Calculated properties

* Fe3NiN (Pm-3m): r2SCAN meta-GGA theoretical band gap 0.00 eV
* VPaBa<sub>2</sub>O<sub>6</sub> (Fm-3m): HSE06 hybrid DFT theoretical band gap 2.69 eV
* TiGaO<sub>3</sub> (P-31m), spin-paired calculation: r2SCAN+U theoretical band gap 1.96 eV
* Ga<sub>4</sub>As<sub>3</sub>P (P-43m): r2SCAN meta-GGA theoretical band gap 1.28 eV [observed: Ga4As3P (alloy, F-43m): band gap = 1.72 eV (film, photoluminescence)]
* SrMoN2 (Pna21): r2SCAN meta-GGA theoretical band gap 0.25 eV
* Sn<sub>2</sub>S<sub>14</sub>P<sub>4</sub> (I4/mmm): r2SCAN+rVV10 theoretical band gap 0.29 eV
* VWO5 (P4/n): r2SCAN+U+rVV10 theoretical band gap 2.13 eV
* MoVY<sub>2</sub>O<sub>6</sub> (P2<sub>1</sub>/c): HSE06 hybrid DFT theoretical band gap 2.14 eV
* cesium auride (P6<sub>3</sub>/mmc): HSE06 hybrid DFT theoretical band gap 3.20 eV [observed: CsAu (Pm-3m): optical gap = 2.6 eV (optical absorption)]
* RhAlGaFeO<sub>6</sub> (Cm): r2SCAN+U theoretical band gap 1.46 eV
* Cu4CrTiO6 (Cm, no. 8): r2SCAN+U theoretical band gap 0.97 eV
* La<sub>2</sub>Sr<sub>3</sub>As<sub>4</sub> (Pnma): r2SCAN meta-GGA theoretical band gap 0.87 eV
* Mn2SnGe (P-1): r2SCAN meta-GGA theoretical band gap 0.00 eV
* NaRa4B3N6 (Im-3m): HSE06 hybrid DFT theoretical band gap 2.50 eV
* beryllium diboride (F-43m): HSE06 hybrid DFT theoretical band gap 1.50 eV
* WZnN<sub>2</sub> (R3m): HSE06 hybrid DFT theoretical band gap 0.64 eV